Formula & Symmetry & Case & Theory & Remark & Result & measured \\
\hline
ordered Sn₀.₂₅Ge₀.₂₅Si₀.₅O₂ & #156 & - & MACE-MPA-0+D3(BJ) (machine-learned potential) & - & cell volume per atom 21 Å^3/atom & - \\
cadmium tin nitride (CdSnN₂) & #160 & - & PET-OMAD-S (machine-learned potential) & - & lowest zone-center optical phonon frequency (negative if imaginary) 67.33 cm^-1 & - \\
Ge₂Ga₂Se₅ & #164 & - & rev-vdW-DF2 & - & DOS within ~0.2 eV of E_F 0.179 states/eV per atom & - \\
cubic PbCsF₃ & #221 & +1.5% equibiaxial strain in (001), other strain components zero & MACE-MPA-0 (machine-learned potential) & without LO-TO splitting & highest Γ-point phonon frequency 125 cm^-1 & - \\
wurtzite InN & - & -2.25% equibiaxial strain in (0001), other strain components zero & PBE0 & - & calculated energy gap 1.5 eV & unstrained InN (P63mc): band gap 0.7 eV (approximate) \\
HfZr3O8 & P-4m2 & +3% biaxial strain in the (001) plane & PBE & - & lattice parameter a 3.722 Å; length of lattice vector c 10.43 Å; density 6.668 g cm⁻³; mean nearest-neighbour (NN) spacing 2.104 Å; shortest Hf nearest-neighbour distance 2.098 Å; longest Hf bond length in the first coordination shell 2.098 Å & - \\
SnMgO2 & - & sheet, +2% biaxial strain in its plane & LDA & doubtful: it relaxed to a cell whose proportions differ from the given one's by over 8% & hole effective mass m_h* harmonically averaged over directions 1.199 mₑ; energy relative to the unstrained structure 5.217 meV atom⁻¹; mean in-plane stress (σ_xx + σ_yy)/2 (negative in compression) 3.217 N/m & - \\
calcium gallium phosphide (CaGa₂P₂) & #194 & - & PBE & - & lattice parameter a 3.869 Å; length of lattice vector c 16.54 Å; density 3.741 g cm⁻³; mean nearest-neighbour (NN) spacing 2.544 Å & a = 3.824, c = 16.393 Å (hexagonal, single crystal, 200 K), density 3.853 g/cm³ (hexagonal, single crystal, 200 K, X-ray density) \\
thallium aluminum fluoride (TlAlF₄) & #123 & ε_[001] = -1.5%, uniaxial & HSE06@PBE & - & calculated energy gap 5.5 eV & - \\
WSnS4 & Cmmm & at 3 GPa & PBEsol & - & calculated energy gap 0.0 eV & - \\
SrBaZr2O6 & Amm2 & - & PBEsol+U & doubtful & hole effective mass m_h* harmonically averaged over directions 1.303 mₑ & - \\
SnNiHf half-Heusler & - & ε_[111] = -4.5%, uniaxial & PET-MAD-S 1.6 (machine-learned potential) & without LO-TO splitting & highest Γ-point phonon frequency 264 cm^-1 & - \\
alpha-quartz SiO₂ & #152 & +0.75% isotropic strain within the (0001) plane & non-SCC DFTB (tight binding) & without LO-TO splitting & highest Γ-point phonon frequency 1182 cm^-1 & unstrained SiO2 (P3221): highest zone-centre phonon 1157 cm⁻¹ (1.5 K, infrared reflectivity fit) \\
PbSn3S4 & R-3m & at 1.5 GPa & LDA & - & cell volume per atom 23 Å^3/atom & - \\
orthorhombic perovskite TiBaO₃ & - & - & rigid-ion Morse (force field) & doubtful & cell volume per atom 13 Å^3/atom & volume 12.87 Å³/atom (diffraction) \\
Pt4Co2Ge3 & Amm2 & - & PBE & - & lattice parameter a 3.676 Å; cell parameter along the b axis 10.91 Å; length of lattice vector c 6.553 Å; density 14.10 g cm⁻³; mean nearest-neighbour (NN) spacing 2.439 Å; shortest Ge nearest-neighbour distance 2.376 Å & - \\